DFT results

r2SCAN meta-GGA run on (110)-oriented Sr4Ir6O19 surface (I23, #197) finished: surface energy σ = 1.20 J/m^2
r2SCAN meta-GGA run on As2TeSe2 (P21/c), neutral Se vacancy finished: M_tot(with vacancy) − M_tot(pristine) = 0.00 μ_B
DFT (PBEsol) run on (0001)-oriented Zr5CuBi3 surface (P63/mcm, #193) finished: surface energy σ = 1.43 J/m^2
r2SCAN+rVV10 run on (110)-oriented CsAlTe2 surface (I4/mcm, #140) finished: ionization potential (IP) = 3.13 eV
r2SCAN+rVV10 run on (111)-oriented cubic Li3Bi surface (remark: may be polar) finished: surface energy σ = 0.75 J/m^2
r2SCAN meta-GGA run on BaAg2 (Imma, #74) finished: density = 6.87 g/cm³, energy above the convex hull of competing phases = 8 meV atom⁻¹, atomisation energy per atom = 2.87 eV/atom, density of states at the Fermi level = 0.32 per eV per atom
r2SCAN+D4 run on BiSb7Te12 (C2/m, #12) finished: total magnetic moment per atom = 0.00 μB per atom
r2SCAN meta-GGA run on Sc31AlO32(O2)16 (Cm, #8) finished: cell volume per atom = 10.5 Å^3/atom
revTPSS run on FeCo4Al3 (Im-3m, #229) finished: ΔHf = -0.46 eV/atom
r2SCAN meta-GGA run on Sc4In3Ga (P4/mmm, #123) finished: elongation of the Wulff shape = 1.18, flatness of the Wulff construction = 1, mean specific surface energy of the Wulff polyhedron = 1.13 J/m^2, E_f of a 5 nm nanoparticle = -0.374 eV/atom, particle sphericity from the Wulff construction = 0.91
r2SCAN meta-GGA run on BaCuGa (P-6m2, #187) finished: density = 5.59 g/cm³, energy above the convex hull of competing phases = 111 meV atom⁻¹, atomisation energy per atom = 3.15 eV/atom, density of states at the Fermi level = 0.64 per eV per atom
the study of adsorption in HSE06 (starting from r2SCAN's structures) run on (101)-oriented Ba3Y2O6 surface (I4/mmm, #139) finished: E_ads(F) from HSE06 = 0.401 eV
r2SCAN meta-GGA run on MgZn7In8Al8O32 (Fmm2), (102) surface finished: surface energy σ = 1.39 J/m^2
r2SCAN+rVV10 run on La2MgSb4 (P-4m2, #115) finished: shear modulus μ = 30 GPa, elastic modulus (E) = 76 GPa
r2SCAN meta-GGA run on Mn2Ni (I4/mmm) finished: total magnetic moment per atom = 0.00 μB per atom
the study of adsorption in HSE06+D4 (starting from r2SCAN's structures) run on (100)-oriented ZnBeO2 surface (Pna21, #33) finished: H adsorption energy (HSE06+D4) = 0.541 eV
r2SCAN, from the Fermi surface run on Ta2W5 (R-3m, #166) finished: direction-averaged plasma frequency = 6.11 eV
HSE06 hybrid DFT run on Ag2ZrF7 (C2/c, #15) finished: theoretical band-gap energy = 0.75 eV
r2SCAN meta-GGA run on C14 HfFe2 (P63/mmc, #194) finished: total magnetic moment per atom = 1.23 μB per atom; vs measured: HfFe2 (Fd-3m): saturation moment per atom = 1.12 μB (4.2 K, saturation magnetization)
r2SCAN meta-GGA run on Gd3YMo6O24 (P1) finished: bulk elastic modulus = 77 GPa
r2SCAN meta-GGA run on (10-10)-oriented Ti4In2CN surface (P-3m1, #164) finished: surface energy σ = 1.71 J/m^2
r2SCAN meta-GGA run on ZrPd6Au (P4/mmm) finished: mean specific surface energy of the Wulff polyhedron = 1.586 J/m^2, flatness of the Wulff construction = 1.17, elongation of the Wulff shape = 1, particle sphericity from the Wulff construction = 0.94, E_f of a 5 nm nanoparticle = -0.291 eV/atom
DFT (PBEsol) run on YGe2 (Cmmm, #65) finished: total magnetic moment per atom = 0.00 μB per atom
r2SCAN meta-GGA run on Sr3Cu2Ga3 (C2/m, #12) finished: density = 4.94 g/cm³, energy above the convex hull of competing phases = 59 meV atom⁻¹, atomisation energy per atom = 3.04 eV/atom, density of states at the Fermi level = 0.49 per eV per atom